Simulation summary

When orthorhombic K3SrF5 (space group #36) is calculated with r2SCAN+rVV10, the atomic volume is 16.7 Å^3/atom. When ScHfGe2N5 (space group Pnma) is calculated with r2SCAN, the atomic volume is 13.3 Å^3/atom. We ran r2SCAN+rVV10 on monoclinic Cu2Mo2S5 (space group #4) and found that its atomic volume is 17.9 Å^3/atom. When tetragonal AlPO4 (space group #87) is calculated with r2SCAN+rVV10, the atomic volume is 19.0 Å^3/atom. As measured, AlPO4 (P3121) has a volume of 12.86 Å³/atom (diffraction). We ran r2SCAN on triclinic ReSi18N30H11 (space group #1) and found that its atomic volume is 10.3 Å^3/atom. When tetragonal Ba2LaTi3H3O6 (space group #123) is calculated with r2SCAN, the atomic volume is 12.6 Å^3/atom. We ran r2SCAN+rVV10 on orthorhombic W7Sb8 (space group #53) (ISPIN = 1) and found that its atomic volume is 23.3 Å^3/atom. When TbMnMo5S8 (space group P1) is calculated with r2SCAN, the atomic volume is 18.4 Å^3/atom. When monoclinic Sr2YMn2FeO9 (space group #14) is calculated with r2SCAN+U, the atomic volume is 11.2 Å^3/atom. When orthorhombic Ni14O13F2 (space group #71) is calculated with r2SCAN+U+rVV10, the atomic volume is 9.4 Å^3/atom. When Ti3V2N5 (space group P63/mmc) is calculated with r2SCAN, the atomic volume is 9.3 Å^3/atom. We ran r2SCAN+rVV10 on tetragonal In3SbS4 (space group #123) and found that its atomic volume is 22.7 Å^3/atom.